Calculated properties

| crystal | symmetry | case | method | remark | result | experimental value |
|---|---|---|---|---|---|---|
| chlorine monofluoride | P21/c | - | r2SCAN+D3(BJ) | - | calculated bandgap energy 2.48 eV | - |
| NaCl-type zinc(II) selenide | - | (001) in-plane biaxial strain of +2% | TPSS | - | density of states within about 0.2 eV of the Fermi energy 0.325 states/eV per atom; average Fermi velocity 4.323 10⁵ m/s; strain-induced change in total energy 1.931 meV per atom; direction-averaged in-plane stress σip (positive for tension) 2.570 GPa | - |
| CsHgBrCl2 | P21/m | - | HSE | - | calculated bandgap energy 4.08 eV | - |
| BaSiF6 | Fm-3m | - | HSE | - | calculated min. direct gap 9.068 eV | - |
| ordered In0.5Ga0.5BN2 | R3m | - | r²SCAN | - | volume per atom 9.5 Å3/atom | - |
| Sn2BeMgP2As2 | P1 | (001) in-plane biaxial strain of +2% | r²SCAN | - | volume per atom 24.0 Å3/atom | - |
| PdMo2Nb3 | P4/mmm | - | revTPSS | doubtful: it includes the strain energy of another functional's geometry | formation energy per atom -0.13 eV atom⁻¹ | - |
| VBa3Se5 | I4/mcm | - | GGA-PBEsol | - | Voigt–Reuss–Hill shear modulus 20.64 GPa; E_Hill 52.37 GPa; single-crystal elastic constant C11 52.12 GPa; single-crystal elastic constant C12 26.33 GPa; single-crystal elastic constant C13 29.94 GPa; single-crystal elastic constant C33 65.51 GPa | - |
| Zn2MgC3N6 | C2/m | - | GGA-PBEsol | doubtful: it relaxed to a cell whose proportions differ from the given one's by over 8% | longitudinal sound speed in the polycrystalline material 6.577 km/s; vt (polycrystal) 2.861 km/s; Debye characteristic temperature from elastic data 437.8 K | - |
| BaAu5 | P6/mmm | - | HSE12s | - | volume per atom 22.5 Å3/atom | volume = 21.23 Å³/atom (diffraction) |
| AuCo2Fe2Ti | Imm2 | - | PBEsol+SOC | doubtful | density of states within about 0.2 eV of the Fermi energy 0.796 states/eV per atom; maximum atom-resolved spin moment 2.297 μB; maximum absolute m_orb over all atomic sites 0.051 μB | - |
| B19 IrW | - | (001) in-plane biaxial strain of +0.8% | HSE | - | volume per atom 14.9 Å3/atom | unstrained IrW (Pmma): volume = 14.78 Å³/atom (diffraction) |
| AgCu3Cs4 | Pmm2 | (001) in-plane biaxial strain of +2% | r²SCAN | - | volume per atom 40.4 Å3/atom | - |
| AlTiSc2O | P4/mmm | - | HSE | - | volume per atom 15.7 Å3/atom | - |
| InPd2Mn | Fm-3m | at a pressure of 5 GPa | TPSS | - | magnetic moment 1.05 μB per atom | - |
| CuHg2InSe4 | I-4 | - | DFT-LDA | - | single-crystal elastic constant C44 27.83 GPa; ν (Hill average) 0.360; longitudinal sound speed in the polycrystalline material 3.489 km/s; vt (polycrystal) 1.630 km/s; Debye characteristic temperature from elastic data 184.9 K | - |